With DFT (PBEsol), we obtain for B2 AuZn in Pm-3m (+0.8% biaxial strain in the (001) plane) (remark: doubtful) a strain-induced change in total energy of -0.770 meV per atom.
Calculations on tetragonal diplatinum silicide (under 6 GPa) with SevenNet-l3i5 (machine-learned potential) (remark: doubtful: this method may have relaxed the cell to another structure than the given one) yield a lowest optical phonon frequency at Γ (imaginary shown as negative) of 136.7 cm⁻¹.
Calculations on TiAgAl2 in P4/mmm with DFT (PBEsol) yield a formation energy per atom of -0.28 eV/atom.
Calculations on C1 Hf2 P1 in R3m, #160 with SevenNet-0 (machine-learned potential) (remark: without LO-TO splitting) yield a highest-frequency Γ mode without LO–TO splitting of 534 cm⁻¹.
Calculations on HfZr2B6 in R-3m with DFT (PBEsol) yield a K0 of 256 GPa.
With revTPSS, we obtain for rock-salt tantalum carbide (under 6 GPa) a density of electronic states g(E) within roughly 0.2 eV on either side of the Fermi level of 0.301 states/eV per atom and a mean carrier speed at the Fermi energy of 9.985 10⁵ m/s.
When K (Im-3m) is measured, the plasma energy is 3.72 eV (bcc, optical). Calculations on potassium (K) in Im-3m, #229 with r2SCAN meta-GGA yield a density of electronic states g(E) within roughly 0.2 eV on either side of the Fermi level of 0.703 states/eV per atom, a mean carrier speed at the Fermi energy of 8.988 10⁵ m/s, a Drude plasma energy ħω_p averaged over directions of 4.243 eV and a direction-averaged resistivity scaling figure of merit (ρ0λ) of 22.92 10⁻¹⁶ Ω m².
Experimentally, BaMoO4 (I41/a) at ambient pressure has a band gap of 4.43 eV (Urbach fit of absorption edge). Calculations on scheelite-type barium molybdate in I4_1/a, #88 (under 3 GPa) with HSE06@PBE yield a computed band gap of 5.83 eV.
Calculations on Cl1 F3 K4 in Pm-3m, #221 with DFT-LDA yield a CBM effective mass of 0.51 m_0.
With PET-OMAD-S (machine-learned potential), we obtain for B2 cesium bromide a mean atomic volume of 38.1 Å3/atom.
Measurements on unstrained SiC (zincblende, F-43m) find an electron mass of 0.31 m_e. Calculations on 3C-silicon carbide in F-43m, #216 (under biaxial strain of +1% in the (001) plane) with DFT (PBE) (remark: doubtful: the result may have an error that comes from the set-up or the analysis) yield a CBM effective mass of 0.30 m_0.
Calculations on C1 Hf1 N1 Zr1 in P3m1, #156 (at the lattice parameters of HfNbCN) with PW91 yield a density of electronic states g(E) within roughly 0.2 eV on either side of the Fermi level of 0.294 states/eV per atom and a mean carrier speed at the Fermi energy of 5.395 10⁵ m/s.